ordered BeSn<sub>0.875</sub>Ge<sub>0.125</sub>As<sub>1.5</sub>P<sub>0.5</sub> (120) (space group P1, No. 1)
functional: r2SCAN meta-GGA
remark: may be polar
E<sub>surf</sub>: 0.95 J/m^2

InN (space group F-43m, No. 216), start: HSE06
functional: G0W0@HSE06
minimum direct G0W0 band gap (HSE06 starting point): 0.67 eV
E<sub>g</sub>^dir − E<sub>g</sub> (HSE06+G0W0): 0.00 eV
experiment: band gap = 0.61 eV (zincblende, direct)

U<sub>2</sub>Ru<sub>5</sub>In (space group Pbam, No. 55)
functional: r2SCAN meta-GGA
calculated E<sub>g</sub>: 0.00 eV

Hg<sub>2</sub>CdTe<sub>2</sub>Se (space group Cmc2<sub>1</sub>, No. 36), neutral Se vacancy, Se-rich
functional: r2SCAN+rVV10
defect formation enthalpy ΔH<sub>f</sub>: 1.95 eV

ScGeTe<sub>3</sub> (space group R-3, No. 148)
functional: r2SCANh
calculated E<sub>g</sub>: 1.25 eV

D022 TaAl<sub>3</sub>
functional: r2SCAN meta-GGA
density ρ: 6.97 g/cm³
signed distance to the hull of all other phases (positive above): -119 meV per atom
cohesive energy per atom: 5.04 eV atom⁻¹
density of states at the Fermi level: 0.16 per eV per atom
experiment: density = 6.92 g/cm³ (X-ray density), cohesive energy = 4.79 eV per atom (DO22, derived from heat of formation)

KSr<sub>23</sub>Zr<sub>4</sub>O<sub>32</sub> (space group Cmmm, No. 65)
functional: r2SCAN0
formation energy per atom: -3.08 eV atom⁻¹

Li15CuTa16O48 (space group P-1), (10-1) surface
functional: r2SCAN meta-GGA
remark: may be polar
E<sub>surf</sub>: 0.98 J/m^2

2-MnP<sub>4</sub>
functional: DD-r2SCANH
calculated E<sub>g</sub>: 1.04 eV
experiment: MnP4 (monoclinic 8-layer (8L), C2/c): band gap = 0.28 eV (single crystal, thermal gap, twice the resistivity activation energy, resistivity vs temperature)

D03 Ta<sub>3</sub>W (110)
functional: r2SCAN+rVV10
E<sub>surf</sub>: 3.11 J/m^2

Mg3Co3(AsO4)4 (space group P-1), (001) surface, on: anion
functional: r2SCAN+U
CH<sub>3</sub> adsorption energy at an anion site: 1.16 eV

Sb<sub>2</sub>Se<sub>2</sub>S (space group Pnma, No. 62)
functional: DD-RSH-CAM with spin-orbit coupling
calculated E<sub>g</sub>: 1.47 eV
experiment: Sb2Se2S (alloy, Pnma): band gap = 1.25 eV (nanostructure, optical absorption)

CaGeO3 wollastonite (space group P-1)
functional: TASK
excess of the minimum direct energy gap over E<sub>g</sub> (DFT, TASK functional): 0.12 eV

Cd8Si8Sb15O (space group C2)
functional: HSEsol
remark: the magnetic order is undecided
largest local moment: 0.06 μ_B
magnetization: 0.01 T

Sr<sub>3</sub>LaAl<sub>3</sub>TaO<sub>12</sub> (space group Amm2, No. 38)
functional: r2SCAN meta-GGA
compression modulus: 186 GPa

SrCu<sub>2</sub>GeS<sub>4</sub> (001) (space group I-42m, No. 121)
functional: r2SCAN+rVV10
remark: may be polar
E<sub>surf</sub>: 1.03 J/m^2